formula, symmetry, system, functional, remark, result, expt.
BiVO4, Cmmm, -, TPSS, doubtful: it includes the strain energy of another functional's geometry, formation energy -1.7 eV per atom, -
2H-WSSe, P6₃mc, +1% equibiaxial strain in (0001), PET-OMAD-S+D3(BJ) (machine-learned potential), -, volume 18 Å³ per atom, -
HgTe, F-43m, -0.8% uniaxial strain along [110], GGA-PBE, without LO-TO splitting, highest zone-center phonon frequency 98 cm⁻¹, "HgTe (zinc blende, F-43m): highest zone-centre phonon = 116 cm⁻¹ (film, 1.5 K, resonant Raman scattering)"
GdIrC4, Pbam, -, PBE+U, -, volume 14 Å³ per atom, -
zinc silicon nitride, R3m, -0.8% equibiaxial strain in (0001), PBE+D3(BJ), -, lowest optical phonon at the zone centre (negative if imaginary) 162.3 cm⁻¹, -
hexagonal lithium zinc antimonide, P6₃mc, at a pressure of 1.5 GPa, r²SCAN, doubtful, longest distance from Sb to its first shell of neighbours 3.215 Å, -
W2TiVO8, Pmmm, "+3% biaxial strain in the (001) plane, other dimensions held", PW91, doubtful, density of states within about 0.4 eV of the Fermi level 0.688 states/eV per atom, -
Na₂FeGe₂O₆, Fdd2, -, PBE+U, -, volume 15 Å³ per atom, -
Ti₃HfCN₃, Amm2, "+2.25% (100) biaxial strain, out-of-plane dimension fixed", r²SCAN, -, density of states within about 0.2 eV of the Fermi level 0.384 states/eV per atom, -
Li₄AgCl₅, R3̄m, -1% axial strain in the [112̄0] direction, GGA-PBE, -, volume 18 Å³ per atom, -
Fe2STe, -, "sheet, +2.4% uniaxial strain in its plane, at right angles to a shortest lattice vector", BLYP, doubtful, work function 4.1 eV, -
ordered In₀.₄Ga₀.₄Al₀.₂P, R3m, at a pressure of 1 GPa, GGA-PBE, -, volume 23 Å³ per atom, -
hexagonal potassium antimonide, -, -, vdW-DF-cx, -, volume 42 Å³ per atom, volume = 42.02 Å³/atom (diffraction)
Zr3Te4, R-3m, -, LDA (VWN), -, density of states within about 0.2 eV of the Fermi level 0.762 states/eV per atom, -
Sr₄HgSnS₆, P3̄m1, -, PET-OMat-S (machine-learned potential), -, elastic constant C11 -33.62 GPa; elastic constant C12 149.6 GPa; elastic constant C13 34.49 GPa; elastic constant C33 78.56 GPa; elastic constant C44 -116.0 GPa, -
tin(II) iodide, -, "2D form, constrained to the GeI₂ lattice", GGA-PBE, -, electron affinity 3.3 eV, -
niobium diselenide, P6₃/mmc, at a pressure of 1 GPa, PBE+D3(BJ), -, lattice constant a 3.410 Å; lattice constant c 12.04 Å; density 6.871 g/cm³; mean distance to the nearest neighbour 2.588 Å; shortest distance from Se to its first shell of neighbours 2.588 Å; longest distance from Se to its first shell of neighbours 2.588 Å, "NbSe2 (2H, P63/mmc) at ambient pressure: a = 3.45 Å; NbSe2 (hexagonal, P63/mmc) at ambient pressure: density = 6.3 g/cm³ (298 K)"
PdRh₃, Pm3̄m, -, GGA-PBE, -, density of states within about 0.2 eV of the Fermi level 1.971 states/eV per atom, -
Co₃PO₄F₃, R3, -, PBE+U, -, net magnetic moment 0.0 μB per atom, -
galaxite (manganese aluminate), -, -2.4% equibiaxial strain in (001), rigid-ion Morse (force field), -, volume 10 Å³ per atom, -
ordered Si₀.₅Ge₀.₅, Imm2, -, GFN1-xTB (tight binding), -, shear modulus (Hill average) 39.42 GPa; Young's modulus (Hill average) 100.9 GPa; Poisson's ratio (Hill average) 0.280; Vickers hardness (empirical estimate) 5.952 GPa; longitudinal speed of sound in a polycrystal 5.977 km/s, -
4H-germanium, -, -, GFN1-xTB (tight binding), -, volume 24 Å³ per atom, "Ge (Fd-3m): volume = 22.63 Å³/atom (298 K, diffraction)"
β′-AgZn, Pm-3m, -, PET-OMat-S (machine-learned potential), -, volume 16 Å³ per atom, volume = 15.72 Å³/atom (diffraction)
discandium carbide, P3̄m1, -, GGA-PBEsol, -, "resistivity times mean free path, ρλ (along c) 36.19 10⁻¹⁶ Ω m²", -